| compound | symmetry | case | theory | remark | result | measured |
|---|---|---|---|---|---|---|
| 2H-BaMnO₃ | P6₃/mmc | - | LDA+U | not the ground state | highest spin moment of any atom 2.946 μ_B | ordered moment = 1.31 μB (for Mn, 1.7 K, neutron powder diffraction) |
| In₃GaSb₄ | P-43m | - | PET-MAD-S 1.6 (machine-learned potential) | - | formation enthalpy -0.23 eV per atom | - |
| Sb₄SeTe₅ | P2/m | - | PBE+D3(BJ) | - | lowest zone-center optical phonon frequency (negative if imaginary) 43.41 cm-1 | - |
| rutile HfO₂ | P4₂/mnm | - | PW91 | doubtful: it includes the strain energy of another functional's geometry | formation enthalpy -3.51 eV per atom | HfO2 (phase not stated): formation enthalpy = -1113 kJ/mol (298 K) |
| spinel ZnIn2O4 | Fd-3m | - | r2SCAN meta-GGA | - | incompressibility 157 GPa | - |
| SnSi3O8 | Immm | Ga substituting for Si (6-fold site), 1 in 12 | r2SCAN meta-GGA | - | substitutional energy 4.00 eV | - |
| TiTaS₂Te₂ | C2/m | 2D form, 1-layer | DFT-LDA | - | calculated energy gap 0.00 eV | - |
| γ-LiAlO₂ (0 0 1) | - | 9.4 Å thick | rSCAN | - | ionization potential (IP) 6.68 eV | - |
| Hf₃Nb₃Al₂C₄ | P-3m1 | silicon incorporated on the carbon sublattice (next to 6 Nb), 1 out of 12 | WC | - | mean density of states in a window of roughly ±0.4 eV centred on EF 0.323 states/eV per atom | - |
| MgSi | P-1 | (010) surface, 11.5 Å film | GGA-PBEsol | - | surface energy γ 0.79 J/m2 | - |
| AlInGa₆P₂As₆ | Cm | - | DFT-LDA | - | directionally averaged hole effective mass (harmonic mean) 0.119 m0; energy relative to the composition-weighted average of InGa₃PAs₃ and AlGa₃PAs₃ in their Pm forms 1.101 meV/atom | - |
| CdPO₃ | - | 2D form | HSE06 hybrid DFT | - | ionization potential (IP) 8.72 eV | - |
| 2H-Si (11-20) | - | H-terminated 5.7 Å slab | HSE06@PBE | - | calculated direct band gap 3.070 eV | bulk Si (Fd-3m): smallest direct gap = 3.3 eV (298 K) |
| tiemannite (HgSe) | - | - | AM05 | - | cell volume per atom 30.2 A^3/atom | volume = 28.07 Å³/atom (diffraction) |
| BaTlSiH (11-20) | P3m1 | 4.5 Å thick | HSE06@PBE | - | calculated energy gap 0.63 eV | - |
| InSc3O6 | R3 | - | r2SCAN meta-GGA | - | calculated largest gap near EF 4.616 eV; calculated E_gap (HOMO-LUMO) 4.616 eV | - |
| GeSb₂SeTe₃ | - | neutral selenium vacancy in a sheet, periodic cell with 28 atoms | GGA-PBEsol | doubtful | ionization potential (IP) 4.23 eV | - |
| CuNiZn2Al8 | P422 | - | GGA-PBE | doubtful: it includes the strain energy of another functional's geometry | energy relative to the composition-weighted average of NiZnAl₄ and CuZnAl₄ in their I422 forms -7.514 meV/atom | - |
| HfZr2Ti3N6 | P1 | - | r²SCAN+SOC | - | mean density of states in a window of roughly ±0.4 eV centred on EF 0.389 states/eV per atom | - |
| Mg₂HfZrO₆ | R3 | - | GGA-PBEsol | doubtful: it includes the strain energy of another functional's geometry | energy relative to the composition-weighted average of MgHfO₃ and MgZrO₃ in their R-3 forms 0.049 meV/atom | - |
| Sn₂GeSiO₈ | Pmmm | - | r2SCAN meta-GGA | doubtful: it includes the strain energy of another functional's geometry | formation enthalpy -2.03 eV per atom | - |
| BiSb₃Te₆ | Cm | - | r2SCAN meta-GGA | - | mean density of states in a window of roughly ±0.4 eV centred on EF 0.116 states/eV per atom | - |
| WMoSe₄ | Pmma | 2D form, 1-layer | PBE+D3(BJ) | - | calculated energy gap 1.51 eV | Mo0.5W0.5Se2 (monolayer, P63/mmc): optical gap = 1.65 eV (monolayer, 12 K, photoluminescence) |
| hcp Al (10-10) | P6₃/mmc | 14.8 Å thick | CHGNet 0.3.0 (machine-learned potential) | - | surface energy γ 0.42 J/m2 | Al (Fm-3m): mean surface energy = 1.08 J/m² (solid at melting point) |
| In | I4/mmm | (101) surface, 12.9 Å film | MS2 | doubtful: it includes the strain energy of another functional's geometry | surface energy γ 0.47 J/m2 | In (I4/mmm): mean surface energy = 0.6 J/m² |
| CdO | Fm-3m | - | DFT-LDA | - | polycrystalline Poisson's ratio ν (Hill average) 0.340; polycrystalline longitudinal sound velocity 5.366 km s⁻¹; vt (polycrystal) 2.642 km s⁻¹; Debye temperature (elastic) 379.9 K | Debye temperature = 415 K (cubic) |
| GaCl₃ | C2/m | - | PBE+D3(BJ) | - | highest Γ-point phonon frequency of the simulation cell 302.7 cm-1 | - |
| Mg₄ZnO₅ | R-3m | - | GGA-PBE | - | lattice constant a 3.018 Å; c-axis lattice parameter 36.91 Å | - |
| InAl₃O₆ | R3 | zirconium incorporated on the aluminum sublattice (site 1 of 3), 1 out of 12 | r²SCAN+rVV10+SOC | doubtful: it includes the strain energy of another functional's geometry | substitutional energy 2.12 eV | - |
| InAl₄Sb₅ (1 0 0) | Imm2 | 8.9 Å thick | GGA-PBE | - | surface energy γ 0.50 J/m2 | - |
| TaRe2 | I4/mmm | (110) surface, 6.7 Å film | GGA-PBE | doubtful: it includes the strain energy of another functional's geometry | surface energy γ 2.82 J/m2 | - |
| YNbN₂S | P-6m2 | - | GGA-PBEsol | without LO-TO splitting | top zone-centre optical mode 796 cm-1 | - |